Computed values

1. In3Al3Sb2As4 [P3m1, No. 156], at a pressure of 3 GPa: MS0 cell volume per atom 27 A^3/atom
2. Mg3HgS3Te [Pmm2, No. 25]: LDA cell volume per atom 25 A^3/atom
3. Sr2BiF2 [I4/mmm]: GAM lowest zone-center optical phonon frequency (negative if imaginary) 69.86 cm^-1
4. Ti5Te [Cmmm], at 8 GPa: PBEsol density of electronic states g(E) within roughly 0.2 eV on either side of the Fermi level 1.361 states/eV per atom
5. In3GaAs3P [R3m, No. 160]: SG4 cell volume per atom 26 A^3/atom
6. B2 MnRh, biaxial ε∥ = +2.4%, (110) plane: PBEsol+DMFT long-time d-shell moment in the paramagnet (maximum over sites) 3.852 μB, highest instantaneous on-site magnetic moment of the d electrons 3.973 μB
7. NaCd2ScSe3S [Cm, No. 8]: mTASK electron effective mass m* 0.45 m_e
8. Hf3V2CN4 [P3m1, No. 156], in the Nb3V2CN4 lattice: optB86b-vdW (remark: doubtful) magnetization M 0.1 Bohr magnetons per atom
9. Sr2SeTe [P4/nmm, No. 129]: optB88-vdW theoretical Eg 1.8 eV
10. Y2SH4 [R-3m, No. 166]: PBEsol θD from the mean sound velocity 564.7 K
11. MgYIr2Ga2 [P-3m1, No. 164]: HSE06 density of electronic states g(E) within roughly 0.2 eV on either side of the Fermi level 0.157 states/eV per atom, G_Hill 65.81 GPa, E_VRH 167.0 GPa, elastic tensor component C11 260.7 GPa, elastic tensor component C12 112.3 GPa, elastic tensor component C13 60.17 GPa
12. Cu2CdSiSe2Te2 [C2, No. 5]: PET-MAD-S 1.6 (machine-learned potential) lowest zone-center optical phonon frequency (negative if imaginary) 46.72 cm^-1
13. Mg3Rh2Ni [Cmmm, No. 65]: HSE06 theoretical Eg 0.0 eV
14. MgYScPt2 [I-4m2, No. 119]: r2SCAN unit-cell parameter a 4.126 Å, lattice parameter c 12.19 Å, ρ 8.776 g/cm³, nearest-neighbor distance averaged over all atoms 2.777 Å, shortest bond length from Y to its first coordination sphere 3.206 Å, largest Y–ligand distance in the first coordination shell 3.206 Å
15. BaNiSe3 [P6_3/mmc, No. 194]: r2SCAN cell volume per atom 25 A^3/atom
16. NbSi4C5 [I-4m2]: PBEsol bulk modulus B0 212 GPa
17. OsPdBi [F-43m]: PBEsol heat of formation 0.8 eV/atom
18. Cu2HgZrSe2Te2 [Fmm2, No. 42], biaxial ε∥ = +1%, (100) plane: HSE06 cell volume per atom 28 A^3/atom
19. BaLaO2Cl [P4mm, No. 99]: LDA theoretical minimum vertical band gap 3.447 eV
20. Ca2AgAu [Amm2, No. 38]: PET-OMAD-S (machine-learned potential) (remark: without LO-TO splitting) highest-frequency Γ mode without LO–TO splitting 198 cm^-1
21. ScZn3InO6 [R3m, No. 160], in the ScZn3GaO6 lattice: DSH theoretical minimum vertical band gap 3.310 eV
22. K2SO3 (potassium sulfite) [P-3m1, No. 164]: r2SCAN unit-cell parameter a 5.944 Å, lattice parameter c 6.956 Å, ρ 2.469 g/cm³, nearest-neighbor distance averaged over all atoms 1.969 Å, mean S–neighbor distance (3 nearest neighbors) 1.530 Å; vs observed: a = 5.915, c = 6.968 Å (cell quoted from ICSD 60762)
23. GaB3N4 [P-43m, No. 215]: r2SCAN Vickers hardness (empirical model) 37.17 GPa, polycrystalline longitudinal sound velocity 11.90 km/s, speed of sound (shear waves, polycrystal) 7.337 km/s, θD from the mean sound velocity 1249 K
24. NbW [Cmme, No. 67]: PBEsol cell volume per atom 16 A^3/atom
25. Hf3Te2Se [R32, No. 155]: r2SCAN heat of formation -0.9 eV/atom
26. Ca2SiO4 (dicalcium silicate) [C2/c, No. 15]: r2SCAN structural energy difference relative to the Pnma form 51.64 meV/atom
27. K2TeBr6 (potassium hexabromotellurate) [I4/m, No. 87]: PBEsol (remark: without LO-TO splitting) highest-frequency Γ mode without LO–TO splitting 195 cm^-1
28. CsLiZnF6 [P312, No. 149]: r2SCAN ρ 3.580 g/cm³, nearest-neighbor distance averaged over all atoms 2.012 Å, unit-cell parameter a 5.173 Å, average distance from the Zn site to its 6 nearest neighbors 1.888 Å
29. paramontroseite vanadium dioxide [Pnma, No. 62], biaxial ε∥ = +1%, (001) plane: HISS highest spin moment of any atom 0.879 μB, strain energy 2.022 meV/atom, mean in-plane stress σ∥ (positive = tensile) 3.219 GPa
30. MoPAs [C2/m, No. 12]: PET-MAD-S 1.6 (machine-learned potential) bulk modulus B0 134 GPa
31. CaPtCu4 [P-6m2, No. 187]: HSE06 heat of formation -0.3 eV/atom
32. AuPt [Pmmn, No. 59]: r2SCAN density of electronic states g(E) within roughly 0.2 eV on either side of the Fermi level 0.888 states/eV per atom, average electron speed at the Fermi level 3.812 10⁵ m/s, free-carrier plasma energy averaged over all directions 6.093 eV, ρ × λ (directional average) 7.749 10⁻¹⁶ Ω m²